perovskite barium stannate, uniaxial [001] strain of +0.5% by PBEsol -> CBM effective mass 0.16 m0 [experiment: BaSnO3 (Pm-3m): electron mass = 0.4 m_e (film, 298 K, from thermopower versus carrier density, La-doped, thermopower modulation)]
TiPd₂Zn (P4/mmm), +2% (001) biaxial strain by PET-OMAD-S (machine-learned potential) -> energy relative to the unstrained structure 7.103 meV per atom, direction-averaged in-plane stress σ_ip (positive for tension) 4.079 GPa
Cs₂YAsSe (P-6m2) by PBE0 (remark: doubtful: the step to a band edge, which was taken from another method's bands, may not hold here) -> computed minimum direct band gap 1.236 eV
YAlO3 (R-3c) by HSE06 -> computed minimum direct band gap 6.800 eV
Ag₃Co (Imm2), lattice parameters set to Ru₃Co values by LDA -> computed VBM–CBM gap 0.0 eV
vanadium disulfide (VS₂), freestanding sheet, in-plane uniaxial ε = -3%, ⊥ shortest lattice translation by LDA -> work function φ 6.1 eV
BaNiS₂ (P4/nmm), uniaxial [001] strain of +2% by PET-MAD-S 1.6 (machine-learned potential) -> energy relative to the unstrained structure 2.286 meV per atom, σ (uniaxial, tension positive) 1.636 GPa
TaNbC2 (R-3m), -2.25% uniaxial strain along [1-100] by PBEsol -> N(E) within ~0.2 eV of E_F 0.331 states/eV per atom, average band velocity magnitude at E_F 7.586 10⁵ m/s, energy relative to the unstrained structure 9.058 meV per atom, σ (uniaxial, tension positive) -11.70 GPa
Ti3NbCo8 (P-4m2) by PET-OMat-S (machine-learned potential) -> G_Hill 99.28 GPa, modulus of elasticity (Hill average) 252.4 GPa, single-crystal elastic constant C11 325.1 GPa, single-crystal elastic constant C12 96.08 GPa, single-crystal elastic constant C13 129.8 GPa, single-crystal elastic constant C33 292.4 GPa
Si₂GeO₆ (C222), -2% (001) biaxial strain by rigid-ion Morse (force field) -> energy relative to the unstrained structure 4.957 meV per atom, direction-averaged in-plane stress σ_ip (positive for tension) -2.686 GPa
Fe2Co3Pt (Cmmm), -1% uniaxial strain along [001] by EAM (force field) -> energy relative to the unstrained structure 0.353 meV per atom, σ (uniaxial, tension positive) -0.990 GPa
RuNiSi₄ (R-3m) by PET-OMat-S (machine-learned potential) -> G_Hill 31.89 GPa, modulus of elasticity (Hill average) 89.35 GPa, single-crystal elastic constant C11 185.2 GPa, single-crystal elastic constant C12 132.3 GPa, single-crystal elastic constant C13 124.0 GPa, single-crystal elastic constant C33 226.2 GPa
magnesium oxide (MgO), at 10 GPa by PBEsol (remark: without LO-TO splitting) -> maximum zone-center phonon frequency (no LO-TO splitting) 446 cm^-1 [experiment: MgO (rocksalt, Fm-3m) at ambient pressure: highest zone-centre phonon = 396 cm⁻¹ (single crystal, 300 K, infrared spectroscopic ellipsometry)]
zirconium silicate (ZrSiO₄) (Cmmm), at 6 GPa by MACE-MPA-0 (machine-learned potential) (remark: without LO-TO splitting) -> maximum zone-center phonon frequency (no LO-TO splitting) 834 cm^-1 [experiment: ZrSiO4 (zircon, tetragonal, I41/amd) at ambient pressure: highest zone-centre phonon = 1008 cm⁻¹ (Raman spectroscopy)]
MgGaTe₂I (P2/m) by PBEsol -> ρ_calc 5.047 g/cm3, mean distance to the closest neighbouring atom 2.794 Å, a 4.514 Å, lattice parameter b 3.977 Å, c-axis length 8.827 Å, conventional-cell β 98.65 deg
Hf₂CoNi₂Si₄ (Imm2), at 10 GPa by PET-MAD-S 1.6 (machine-learned potential) -> mean atomic volume 14 Å^3/atom
Sr₂TiRuO₆ (I4/m), -0.8% (001) biaxial strain by PBEsol (remark: doubtful) -> spin polarisation near the Fermi level -51.26 %
Al2PAs (R3m) by r2SCAN -> hole effective mass m_h* harmonically averaged over directions 0.332 m0
PbO, sheet, +2% uniaxial strain along a shortest lattice vector by PBEsol (remark: doubtful) -> lowest optical phonon frequency at Γ (imaginary shown as negative) 28.49 cm^-1
Fe₄PtNi₃ (C2/m), under biaxial strain of +2% in the (001) plane, other dimensions fixed by PBEsol -> magnetization M 1.6 Bohr magnetons per atom
copper indium oxide (CuInO₂) (P3m1) by PBEsol -> ρ_calc 6.410 g/cm3, mean distance to the closest neighbouring atom 2.060 Å, a 3.430 Å, c-axis length 5.349 Å, average distance from the In site to its 4 nearest neighbors 2.122 Å
Pt8GeSi7 (Pm), -1.5% biaxial strain in the (010) plane by r2SCAN -> longest Pt bond length in the first coordination shell 2.977 Å, out-of-plane strain ε_⊥ for the (010) orientation 1.838 %
lithium hexafluoromanganate(IV) (Li₂MnF₆) (P4₂/mnm) by PBEsol -> mean atomic volume 10 Å^3/atom [experiment: Li2MnF6 (P-3m1): volume = 10.44 Å³/atom (diffraction)]
MoReS2Te2 (P3m1) by PBE+D3(BJ) -> heat of formation -0.3 eV atom⁻¹
zinc telluride (ZnTe) (P6₃/mmc), lattice parameters set to MnTe values by PBE -> computed VBM–CBM gap 0.0 eV [experiment: unstrained ZnTe (cubic, F-43m): band gap = 2.26 eV (300 K)]
GeSc₂Se₂Te₂ (I-4m2) by PET-MAD-S 1.6 (machine-learned potential) -> mean atomic volume 27 Å^3/atom
chloromagnesite (magnesium chloride), at 1 GPa by MACE-MPA-0+D3(BJ) (machine-learned potential) -> mean atomic volume 21 Å^3/atom [experiment: MgCl2 (R-3m) at ambient pressure: volume = 21.88 Å³/atom (diffraction)]
K2CoPdF6 (P4/mmm) by CHGNet 0.3.0 (machine-learned potential) -> lowest optical phonon frequency at Γ (imaginary shown as negative) -137.2 cm^-1
zinc sulfate (ZnSO₄) (F-43m), at 3 GPa by HSE06@PBE -> computed minimum direct band gap 6.560 eV
GaAlPBi (Pmm2) by r2SCAN+rVV10 -> bulk modulus 63 GPa
tin selenide (SnSe), freestanding sheet, biaxially strained in plane by +1.5% by PBE -> mean distance to the closest neighbouring atom 2.707 Å, out-of-plane distance between the outermost atoms 2.720 Å, smallest first-neighbour distance of selenium 2.707 Å, longest Se bond length in the first coordination shell 3.097 Å
Na₃LiBr₄ (P-43m) by MS2 -> heat of formation -1.7 eV atom⁻¹